- ordered Al₀.₅Ga₀.₅Sb [P4̄m2]: GGA-PBE Debye temperature derived from elastic moduli 265.5 K
- bismuth(III) fluoride (BiF₃) [Pnma]: GGA-PBEsol (remark: doubtful: it includes the strain energy of another functional's geometry) formation energy -2.45 eV atom⁻¹; vs experiment: formation enthalpy = -899.6 kJ/mol (solution calorimetry)
- NaLaZr2O6 [Imm2]: SevenNet-0 (machine-learned potential) formation energy -3.16 eV atom⁻¹
- Na₂NbO₆Ta [R3], neutral missing oxygen atom (site 2 of 2), 40-atom cell, from the pure elements: MACE-MPA-0+D3(BJ) (machine-learned potential) formation energy 5.33 eV
- GaN₅Sr₆ [P6₃/mcm], neutral missing strontium atom, 24-atom cell: GGA-PBEsol calculated largest energy gap near the Fermi level 0.411 eV, calculated E_LUMO − E_HOMO 0.000 eV
- platinum dialuminide (PtAl₂) [I4/mcm], (100) face, 6.1 Å film: GGA-PBEsol work function 3.85 eV
- tetragonal germanium(IV) oxide, (100) face, 8.9 Å film: r²SCAN E_vac − E_VBM 8.88 eV
- HgIn, (112̄0) surface slab, about 7 Å thick, with Pb for the outermost Hg: GGA-PBE (remark: doubtful) work function 3.66 eV
- GeTeSe, sheet: r²SCAN calculated Eg 0.00 eV
- beta-indium(II) selenide [P6₃/mmc], isolated sheet, 1 layer: LDA formation energy -0.46 eV atom⁻¹
- vanadium monoboride (VB), (110) surface slab, about 8 Å thick, with Hf for the outermost V: GGA-PBE average nearest-neighbor distance 2.144 angstrom, thickness between the outermost atoms 6.566 angstrom, distance from a substituent to the closest unsubstituted atom of the slab 2.154 angstrom
- AlInO₃ [R3m], (112̄0) face, 9.7 Å film: r²SCAN average nearest-neighbor distance 1.892 angstrom, height difference between the highest and lowest nuclei in the film 8.623 angstrom, closest atom–atom distance 1.717 angstrom
- β-manganese(IV) oxide, neutral missing oxygen atom, 24-atom cell, Mn-rich: LDA (remark: doubtful: it includes the strain energy of another functional's geometry) formation energy 0.41 eV
- 3R-moly disulfide, isolated sheet, 2 layers: PBE+D3(BJ) average nearest-neighbor distance 2.400 angstrom, thickness between the outermost atoms 9.157 angstrom, average interlayer spacing 6.025 angstrom
- Sb8Te5S7 [Pm]: PET-MAD-S 1.6+D3(BJ) (machine-learned potential) formation energy -0.25 eV atom⁻¹
- AlGe₂SnY₂ [C2/m], (100) face, 20.8 Å film: GGA-PBE average nearest-neighbor distance 2.862 angstrom, height difference between the highest and lowest nuclei in the film 18.86 angstrom, closest atom–atom distance 2.760 angstrom
- Ba₂O₆TiV [P4/mmm]: WC density of electronic states g(E) within roughly 0.4 eV on either side of the Fermi level 0.232 states/eV per atom, degree of spin polarisation around EF 64.26 %
- TiBrCl [P4/nmm], (100) surface, 8.8 Å film: LDA total magnetic moment per atom 0.67 μ_B/atom
- PdCuSn2 [Pnnm], (010) surface, 10.6 Å film: GGA-PBEsol specific surface energy 1.07 J/m²
- PbNCSCl [P21/m]: rev-vdW-DF2 mean interatomic distance between lead and its 11 nearest neighbouring atoms 3.138 angstrom
- AlCdInS₄ [R3m], isolated sheet, 2 layers: PET-MAD-S 1.6+D3(BJ) (machine-learned potential) cleavage energy 0.28 J/m²
- ordered ZnSe₀.₅Te₀.₅ [P3m1], (112̄0) face, 8.3 Å film: GGA-PBEsol E_vac − E_VBM 5.52 eV
- ScVSi4 [F222], (110) surface, 6.2 Å film: GGA-PBEsol density of electronic states g(E) within roughly 0.2 eV on either side of the Fermi level 0.706 states/eV per atom
- ordered W₀.₅Mo₀.₅Te₂ [Cm], isolated sheet, 2 layers: r²SCAN+rVV10 (remark: doubtful) CBM depth below vacuum 3.88 eV
- ordered Hf₀.₂₅Ti₀.₇₅O₂ [C222], neutral titanium self-interstitial, 36-atom cell: optB88-vdW calculated largest energy gap near the Fermi level 2.470 eV, calculated E_LUMO − E_HOMO 0.017 eV
- NaCl-type gallium mononitride, (001) face, 6.3 Å film: PBEsol+D3 work function 4.75 eV; vs experiment: GaN (P63mc): work function = 4.1 eV
- C₂Hf₃N₂Zr₃ [P1], sulfur replacing nitrogen (next to 4 Hf and 2 Zr), 1 in 6: LDA density of electronic states g(E) within roughly 0.4 eV on either side of the Fermi level 0.499 states/eV per atom
- alpha-germanium(II) selenide [Pnma], isolated sheet, 1 layer: r²SCAN CBM depth below vacuum 3.32 eV; vs experiment: GeSe (Pnma): electron affinity = 4.27 eV (ionisation energy less the band gap)
- As₃Ga₅InSb₃ [Cm]: SevenNet-l3i5 (machine-learned potential) cell volume per atom 27.5 Å3/atom
- marcasite-type copper diselenide, (010) face, 12.5 Å film: GGA-PBEsol (remark: doubtful: it includes the strain energy of another functional's geometry) specific surface energy 0.35 J/m²
- CuI [P3m1], sheet, 2 layers: PBE+D3(BJ) directional harmonic mean hole mass ⟨1/mh*⟩⁻¹ 0.503 m_e
- S₄VW, isolated sheet: PW91 (remark: doubtful: it includes the strain energy of another functional's geometry) formation energy -0.85 eV atom⁻¹